formula	space group	case	experiment	method	remark	result
trigonal Fe6SiC2F6	P-31m, #162	same cell size and shape as Ti6SiC2F6	-	rev-vdW-DF2	-	density of states within about 0.4 eV of the Fermi level 0.692 states/eV per atom; spin polarisation near the Fermi level -69.15 %; largest spin moment on one atom 2.081 μB
rhombohedral calcium hafnium sulfide CaHfS3	R-3, #148	-	-	MACE-MPA-0 (machine-learned potential)	-	formation energy -1.77 eV per atom
rhombohedral magnesium mercury sulfide MgHg3S4	R3m, #160	same cell size and shape as MgCd3S4	-	evGW0@r2SCAN	-	computed smallest direct gap 0.843 eV
monoclinic calcium cadmium arsenide CaCdAs	C2/m, #12	-	-	SevenNet-l3i5+D3(BJ) (machine-learned potential)	-	bulk modulus 48 GPa
orthorhombic molybdenum vanadium rhenium sulfide Mo2VReS8	Imm2, #44	-	-	rVV10	-	shear modulus (Hill average) 35.60 GPa; Young's modulus (Hill average) 88.41 GPa; Poisson's ratio (Hill average) 0.242
orthorhombic Al5As3Se3	Pmm2, #25	under 1 GPa pressure	-	HSE06	doubtful	electron effective mass 0.33 electron masses
hexagonal plutonium antimonide PuSb	P6_3/mmc, #194	-	PuSb (Fm-3m): volume 30.39 Å³/atom (diffraction)	r²SCAN	-	volume 32.0 Å³ per atom
BaScB2O6	R-3	-	-	r²SCAN	-	formation energy -2.95 eV per atom
rhombohedral Ga2Al5As2Sb5	R3m, #160	-	-	PET-OMat-S (machine-learned potential)	-	formation energy -0.21 eV per atom
orthorhombic silver aluminum fluoride Ag3AlF8	C222, #21	+2% uniaxial deformation along [100]	-	r²SCAN	-	lattice constant a 5.675 Å; lattice constant b 10.51 Å; lattice constant c 6.241 Å; density 4.484 g/cm³; mean distance to the nearest neighbour 1.949 Å; shortest distance from F to its first shell of neighbours 1.790 Å
fergusonite LuNbO4	-	+2% uniaxial deformation along [010]	-	r2SCAN+SOC	-	hole mass (harmonic mean over directions) 1.867 m_e; energy relative to the unstrained cell 2.984 meV/atom; uniaxial stress, positive in tension 3.960 GPa
monoclinic TiSnSSe3	Cm, #8	-	-	r2SCAN+D3(BJ)	-	lattice constant a 13.74 Å; lattice constant b 3.626 Å; lattice constant c 6.486 Å; density 5.049 g/cm³; mean distance to the nearest neighbour 2.552 Å; β of the conventional cell 117.6 °